Simulation summary

- CuNBr (P-3m1): r2SCAN+D3 volume 21.3 Å³ per atom
- C1 Mn5 Si3 (P6₃/mcm, No. 193): DFT (LDA) volume 10.0 Å³ per atom
- Ge1 Ir1 Zr1 (Pnma, No. 62): DFT-r2SCAN volume 16.8 Å³ per atom
- Na2 O4 S1 (I4̄, No. 82): DFT-PBE volume 16.4 Å³ per atom; vs expt.: Na2 O4 S1 (Cmcm): volume 12.57 Å³/atom (diffraction)
- Nb1 P1 (I4₁md, No. 109): DFT-r2SCAN volume 16.0 Å³ per atom
- Cr3 La1 O6 (R3, No. 146): DFT-PBE volume 11.1 Å³ per atom
- C2 Mo3 (Cmcm, No. 63): DFT-r2SCAN volume 11.3 Å³ per atom
- SrPt2Hg2 (I4/mmm): DFT-PBE volume 23.8 Å³ per atom
- As1 Li3 (P6₃/mmc, No. 194): DFT-PBE volume 16.1 Å³ per atom; vs expt.: volume 16.27 Å³/atom (diffraction)
- B1 Os1 (I4/mmm, No. 139): DFT-r2SCAN volume 12.1 Å³ per atom
- Br5 Rb1 Zr4 (P2₁/m, No. 11): DFT-r2SCAN volume 30.4 Å³ per atom
- Co2 Cs1 Fe1 O6 (I4̄2d, No. 122): r2SCAN+U volume 20.5 Å³ per atom
- Be2 Ga2 Lu1 Sc1 (P6̄m2, No. 187): DFT-r2SCAN volume 16.1 Å³ per atom
- H2 Mn1 Na2 O1 (R3m, No. 160): DFT-r2SCAN volume 12.4 Å³ per atom
- Li3 P1 S4 (I4̄3m, No. 217): DFT-PBE volume 18.0 Å³ per atom
- Cs3 F6 Y1 (R3̄, No. 148): DFT-r2SCAN volume 26.1 Å³ per atom; vs expt.: Cs3 F6 Y1 (I4/mmm): volume 23.21 Å³/atom (diffraction)
- Ar1 Cl6 Ta1 Tl1 (F4̄3m, No. 216): r2SCAN+rVV10 volume 26.8 Å³ per atom
- MnV2O4 (Fd-3m): r2SCAN+U volume 11.1 Å³ per atom; vs expt.: volume 11.04 Å³/atom (diffraction)
- Cr3 Li1 Mn2 O8 (R3m, No. 160): r2SCAN+U volume 10.4 Å³ per atom
- K2OsO2(OH)4 (I4mm): r2SCAN+rVV10 volume 11.3 Å³ per atom; vs expt.: K2OsO2(OH)4 (I4/mmm): volume 11.30 Å³/atom (173 K, diffraction)
- Fe6 Mn2 Sc1 Ti3 (P3m1, No. 156): DFT-r2SCAN volume 13.8 Å³ per atom
- LaNi5P3 (Cmcm): r2SCAN+rVV10 volume 13.2 Å³ per atom; vs expt.: volume 13.62 Å³/atom (diffraction)
- K1 O3 V1 (Cmcm, No. 63): DFT-r2SCAN volume 17.6 Å³ per atom; vs expt.: K1 O3 V1 (Pbcm): volume 15.87 Å³/atom (diffraction)
- BaP4 (P42/nmc): r2SCAN+rVV10 volume 30.1 Å³ per atom
- Sr2Ca2Al5 (P63/mmc): DFT-r2SCAN volume 27.2 Å³ per atom
- Si5N2S2Cl10 (P1): r2SCAN+D4 volume 26.3 Å³ per atom
- Ba1 Rb1 S6 Ta2 (P3̄m1, No. 164): DFT-r2SCAN volume 24.8 Å³ per atom
- Al1 Cl4 In1 (Pnma, No. 62): r2SCAN+rVV10 volume 28.2 Å³ per atom; vs expt.: volume 29.78 Å³/atom (298 K, diffraction)
- Sr3MnAsF5 (P4/nmm): r2SCAN+U volume 17.7 Å³ per atom
- Ba1 Mn1 O2 (I4̄2d, No. 122): DFT-r2SCAN volume 16.5 Å³ per atom
- Sb1 Si4 (R3̄m, No. 166): r2SCAN+rVV10 volume 23.2 Å³ per atom
- SrRhSi (P213): DFT-r2SCAN volume 22.6 Å³ per atom